{"formula": "WSSe", "sg": "No. 160", "case": "nanosheet, 2-layer stack", "xc": "PBE+D3(BJ)", "average electron effective mass [m₀]": 0.64}
{"formula": "diamond-cubic Ge", "sg": "Fd-3m", "case": "(110) surface, 6.0 Å film, hydrogen-capped", "xc": "PET-OMat-S (machine-learned potential)", "surface energy referenced to the bulk and molecular H₂ [J m⁻²]": 0.251}
{"formula": "ZnSiN2", "sg": "R3m", "case": "Ga substituting for Si, 1 in 7", "xc": "rev-vdW-DF2", "remark": "doubtful: it includes the strain energy of another functional's geometry", "substitution energy E_sub [eV]": 0.92}
{"formula": "Cu₂NiO₄", "sg": "No. 74", "xc": "PBE+U", "density of states N(E) averaged over approximately EF ± 0.4 eV [states/eV per atom]": 0.431}
{"formula": "V₂TaMoC₄(010) slab", "sg": "No. 12", "case": "7.5 Å thick film", "xc": "vdW-DF-cx", "workfunction [eV]": 4.32}
{"formula": "Hf₂Zr₂Si₄Se₃S", "sg": "No. 8", "case": "Ga substitutional on Si, 1 of 16 replaced", "xc": "PBE", "remark": "doubtful", "substitution energy E_sub [eV]": 0.71}
{"formula": "TaW2N3", "sg": "P-6m2", "xc": "PBE", "compression modulus [GPa]": 361}
{"formula": "ZrGe₃Si₂N₈", "sg": "No. 166", "xc": "r2SCAN", "calculated widest band gap in the vicinity of the Fermi level [eV]": 1.664, "calculated occupied-unoccupied gap [eV]": 1.664}
{"formula": "TiMoS₄", "sg": "No. 8", "case": "nanosheet, 1-layer", "xc": "PBE+D3(BJ)", "E_f [eV per atom]": -0.97}
{"formula": "GaAl₂PAs₂", "sg": "No. 8", "case": "neutral antisite P on the Ga sublattice, 36 atoms/cell", "xc": "r2SCAN", "average outward breathing displacement of the defect's nearest neighbours [Å]": 0.061, "maximum host-atom displacement [Å]": 0.131}
{"formula": "MoSSe", "sg": "No. 164", "case": "nanosheet, 2-layer stack", "xc": "optB88-vdW", "cleavage energy [J m⁻²]": 0.46}
{"formula": "Pb₄TeS₃", "sg": "No. 221", "xc": "r2SCAN", "calculated density [g/cm3]": 7.534, "mean distance to the closest neighbouring atom [Å]": 3.072, "length of lattice vector a [Å]": 6.145, "average bond length from Te to its 6 closest atoms [Å]": 3.072, "average bond length from S to its 6 closest atoms [Å]": 3.072}
{"formula": "Al₂Si₂O₇", "sg": "No. 15", "xc": "r2SCAN", "E_f [eV per atom]": -3.20, "experiment": "Al2Si2O7 (metakaolinite): formation enthalpy -792.7 kcal/mol (298 K)"}
{"formula": "disodium acetylide (NaC)", "sg": "No. 142", "case": "(110) face, 11.9 Å thick film", "xc": "LDA", "remark": "doubtful: it includes the strain energy of another functional's geometry", "surface formation energy [J m⁻²]": 0.58}
{"formula": "In₆N₅P", "sg": "No. 156", "case": "Sn substitutional on In (site 6 of 6), Sn doping level: 5.56%", "xc": "PBEsol", "density of states N(E) averaged over approximately EF ± 0.4 eV [states/eV per atom]": 0.095}
{"formula": "Li2ZnGe", "sg": "F-43m", "case": "(110) surface, 6.5 Å film", "xc": "PBE+D3(BJ)", "workfunction [eV]": 3.90}
{"formula": "TiCo", "sg": "No. 166", "xc": "PBE", "calculated density [g/cm3]": 6.725, "mean distance to the closest neighbouring atom [Å]": 2.487, "length of lattice vector a [Å]": 4.926, "unit-cell edge length c [Å]": 11.29, "average bond length from Ti to its 12 closest atoms [Å]": 2.756, "average bond length from Co to its 12 closest atoms [Å]": 2.619}
{"formula": "Al₄AsP₃", "sg": "No. 215", "xc": "AM05", "average electron effective mass [m₀]": 0.30}
{"formula": "CdPO₃", "case": "nanosheet", "xc": "PBEsol", "ionization potential [eV]": 7.63}
{"formula": "NbW₂MoS₈", "sg": "No. 187", "case": "neutral W vacancy, 36 atoms per supercell, pure elements as reference", "xc": "r2SCAN+rVV10", "remark": "doubtful: it includes the strain energy of another functional's geometry", "ΔEf [eV]": 6.05}
{"formula": "α-CsReO4", "sg": "I41/amd", "case": "(001) surface, 11.0 Å film", "xc": "LDA", "ionization potential [eV]": 7.68}
{"formula": "platinum disulphide (PtS₂)", "sg": "No. 164", "case": "nanosheet, 5-layer stack", "xc": "LDA (VWN)", "remark": "doubtful: the gap is so narrow that the bands may be inverted", "harmonic mean of the directional hole effective masses [m₀]": 1.931}
{"formula": "ScGaAl₂P₄", "sg": "No. 6", "xc": "r2SCAN", "harmonic mean of the directional hole effective masses [m₀]": 0.772}
{"formula": "rutile tin(IV) oxide(110) slab", "case": "10.2 Å thick film", "xc": "PBE", "surface formation energy [J m⁻²]": 1.02}
{"formula": "rutile-type silicon(IV) oxide", "case": "N substitutional on O, 1 of 16 replaced", "xc": "LDA", "remark": "doubtful: it includes the strain energy of another functional's geometry", "substitution energy E_sub [eV]": 4.90}
{"formula": "TiPtSi", "sg": "Pnma", "case": "(010) surface, 7.6 Å film", "xc": "r2SCAN+SOC", "workfunction [eV]": 4.71}
{"formula": "InAlS₃", "sg": "No. 161", "xc": "PET-OMat-S (machine-learned potential)", "volume per atom [A^3/atom]": 19.9}
{"formula": "monoclinic hafnium(IV) oxide(010) slab", "case": "10.3 Å thick film", "xc": "PBEsol", "calculated Eg [eV]": 1.89, "experiment": "bulk HfO2 (monoclinic, P21/c): band gap 5.54 eV (single crystal, optical measurement quoted from earlier work)"}
{"formula": "alpha-dilanthanum trisulfide(010) slab", "case": "8.2 Å thick film", "xc": "revPBE+D3", "electron affinity (EA) [eV]": 3.03}
{"formula": "zinc-blende BP", "sg": "F-43m", "case": "(110) surface, 16.0 Å film", "xc": "AM05", "calculated minimum direct energy gap [eV]": 1.384, "experiment": "BP (F-43m): smallest direct gap 4.25 eV (film, photo- and electroreflectance)"}
{"formula": "fcc titanium(001) slab", "case": "16.2 Å thick film", "xc": "MEAM (force field)", "surface formation energy [J m⁻²]": 2.48, "experiment": "Ti (phase not stated): mean surface energy 1.69 J/m² (at the melting point)"}
{"formula": "W₃MoS₄Se₄", "sg": "No. 6", "case": "neutral Se vacancy (site 1 of 4), 24 atoms per supercell, pure elements as reference", "xc": "PET-OMat-S+D3(BJ) (machine-learned potential)", "ΔEf [eV]": 3.08}